First-principles data

AlAuNi2 [P4/mmm] / HSE06 / formation energy from the elements: -0.4 eV/atom
CuAu I, under uniaxial strain of +1% in the [100] direction / r2SCAN / atomic volume: 15 Å3/atom [experiment: unstrained CuAu (P4/mmm): volume = 14.39 Å³/atom (diffraction)]
D022 Ni3Nb, under uniaxial strain of +1% in the [110] direction / PET-OMat-S (machine-learned potential) / E(ε) − E(0): 0.892 meV atom⁻¹ / tension-positive uniaxial stress: 2.272 GPa
MgIr2Sn2 [P-3m1], -1.5% biaxial strain in the (11-20) plane / HSE06 / lowest Γ-point phonon frequency excluding acoustic modes (imaginary reported as negative): 80.75 cm-1
AlAgRbF6 [C2] / r2SCAN / atomic volume: 17 Å3/atom
ZnCoBa2O2Se2 [P3m1] / SevenNet-0 (machine-learned potential) (remark: not the ground state; without LO-TO splitting) / highest-frequency Γ mode without LO–TO splitting: 504 cm-1
IrCo3Al4 [P4/mmm] / r2SCAN / atomic volume: 12 Å3/atom
Al2Fe7 [P-3m1], +3.6% isotropic strain within the (0001) plane / EAM (force field) / E(ε) − E(0): 28.48 meV atom⁻¹ / mean biaxial stress (tension positive): 9.521 GPa
In5P3Sb2 [I-4m2] / r2SCAN+D4 / formation energy from the elements: -0.3 eV/atom
ZnNa2SiSe4 [I-4] / HSE06 / computed Eg: 3.3 eV
Sc4SbTe4 [C2/m], under uniaxial strain of -2% in the [001] direction / PET-MAD-S 1.6 (machine-learned potential) (remark: without LO-TO splitting) / highest-frequency Γ mode without LO–TO splitting: 224 cm-1
platinum diselenide (PtSe2) [R-3m], at 2 GPa / optB88-vdW / atomic volume: 22 Å3/atom [experiment: PtSe2 (P-3m1) at ambient pressure: volume = 20.18 Å³/atom (diffraction)]